Computed values

## Sc3HfAl8 (Cm)
vdW-DF-cx results
density of states within about 0.4 eV of the Fermi level: 0.492 states/eV per atom

## triclinic CsGeTaS5 (P-1)
SG4 results
remark: doubtful: it includes the strain energy of another functional's geometry
formation energy: -0.84 eV per atom

## monoclinic Co8Rh5Ir (C2)
MACE-MPA-0 (machine-learned potential) results
formation energy: 0.06 eV per atom

## monoclinic PdVTe4 (Cm)
DFT-PBEsol results
density of states within about 0.2 eV of the Fermi level: 0.839 states/eV per atom
largest spin moment on one atom: 0.000 μB

## orthorhombic W2VGeSi5 (Fmm2)
HISS results
density of states within about 0.2 eV of the Fermi level: 0.249 states/eV per atom

## L12 Cu3Au (Pm-3m), palladium atom occupying a gold lattice site (Pd_Au), on 1 of 8 sublattice sites
DFT (LDA) results
remark: doubtful: it includes the strain energy of another functional's geometry
substitution energy: -0.39 eV

## monoclinic strontium orthosilicate
DD-RSH-CAM results
calculated widest gap near the Fermi level: 8.437 eV
calculated gap between filled and empty levels: 8.437 eV

## trigonal Nb2TaKRb2O9 (P3m1)
DFT-PBEsol results
shear modulus (Hill average): 35.28 GPa
Young's modulus (Hill average): 96.75 GPa
elastic constant C11: 235.3 GPa
elastic constant C12: 90.20 GPa
elastic constant C13: 59.55 GPa
elastic constant C33: 238.1 GPa

## chalcopyrite SnMgSb2 (110), thickness t = 6.9 Å
hybrid DFT (HSE06) results
calculated band gap: 0.65 eV

## CaRuZn (C2/m), Mg substituting for Ca, 1 in 12
DFT-PBEsol results
substitution energy: 0.16 eV

## CuAsO4 (C2/c)
DFT-PBEsol results
calculated widest gap near the Fermi level: 0.983 eV
calculated gap between filled and empty levels: 0.983 eV

## tetragonal Nb3TaBaO6 (I4/mmm)
TM results
remark: doubtful: it includes the strain energy of another functional's geometry
formation energy: -2.55 eV per atom

## SrTi2Nb2O6 (P4/mmm), neutral O vacancy (4-fold site), 33-atom cell, from the pure elements
DFT-PBEsol results
formation energy: 6.44 eV

## tetragonal Al5AgTi4 (110) (P4/mmm), thickness t = 8.0 Å
vdW-DF3-opt1 results
density of states within about 0.2 eV of the Fermi level: 0.905 states/eV per atom

## CaMg2CdTe4 (I4/mmm)
DFT (r2SCAN) results
electron effective mass: 0.25 electron masses

## orthorhombic NiNbAs (100) (Pnma), thickness t = 6.2 Å
hybrid DFT (HSE06) results
remark: doubtful: it includes the strain energy of another functional's geometry
surface energy: 2.46 J/m²

## Sr8N4O (F-43m), (001) surface, 10.8 Å film
DFT (r2SCAN) results
surface energy: 0.48 J/m²

## Li5AgV2S6Se2 (Cm)
DFT (LDA) results
hole mass (harmonic mean over directions): 1.434 m_e
energy of mixing from Ag3VS3Se and Li3VS3Se in the R3m structure: -6.132 meV/atom

## L12 Pt3Ti (Pm-3m), scandium atom occupying a platinum lattice site (Sc_Pt), 16.7% Sc-doped
r²SCAN+rVV10 results
density of states within about 0.4 eV of the Fermi level: 0.816 states/eV per atom

## alpha-RuP4 (P21/c), (010) surface, 11.6 Å film
r²SCAN+rVV10 results
calculated band gap: 0.41 eV
lab value: bulk RuP4 (r, CdP4 type, P21/c): band gap 0.38 eV (powder, 300 to 500 K, thermal gap, twice the resistivity activation energy, resistivity vs temperature)

## orthorhombic CsO4I
HSE03+SOC results
calculated band gap: 4.55 eV

## FrTlCl3 (R-3)
hybrid DFT (HSE06) results
remark: doubtful
calculated widest gap near the Fermi level: 2.161 eV

## hexagonal Cu4ScLa (P6/mmm)
DFT (r2SCAN) results
volume: 18.0 Å³ per atom

## monoclinic Ga3In5Se5S3 (Cm)
r²SCAN+D3(BJ) results
lattice constant a: 33.63 Å
lattice constant b: 3.854 Å
lattice constant c: 6.675 Å
β of the conventional cell: 101.0 °

## tetragonal CuTiSb (I4/mmm)
WC results
remark: doubtful: it includes the strain energy of another functional's geometry
formation energy: -0.28 eV per atom

## SrB2C2 (P4/mbm), (100) surface, 8.1 Å film
HSEsol+SOC results
electron affinity: 3.13 eV

## Zr6C5O (C2/m), (010) surface, 9.9 Å film
DFT-PBEsol results
density of states within about 0.2 eV of the Fermi level: 0.444 states/eV per atom

## orthorhombic Ti2NiO5 (001) (Cmcm), thickness t = 4.9 Å
DFT (r2SCAN) results
magnetic moment: 0.25 μB per atom

## triclinic niobium dioxide (P-1)
hybrid DFT (HSE06) results
density of states within about 0.2 eV of the Fermi level: 0.155 states/eV per atom

## monoclinic Pb7Se4Te3 (Cm), sulfur atom occupying a selenium lattice site (S_Se) (site 4 of 4), on 1 of 12 sublattice sites
DFT-PBEsol results
lattice constant a: 7.632 Å
lattice constant b: 4.411 Å
lattice constant c: 25.35 Å
mean distance from the doped site to its 6 nearest neighbours: 3.002 Å
change in volume per atom: -0.440 %

## ZnO2 (Pa-3), Re substituting for Zn, 1 in 8
PBE0 results
remark: doubtful
calculated widest gap near the Fermi level: 0.865 eV
calculated gap between filled and empty levels: 0.000 eV
lab value: ZnO2 (Pa-3): band gap 4.6 eV (nanostructure, optical absorption)

## Ba2ZnWO6 (Fm-3m), neutral Zn-on-Ba antisite, 30-atom cell
HSE06@PBE results
calculated widest gap near the Fermi level: 4.289 eV
calculated gap between filled and empty levels: 4.289 eV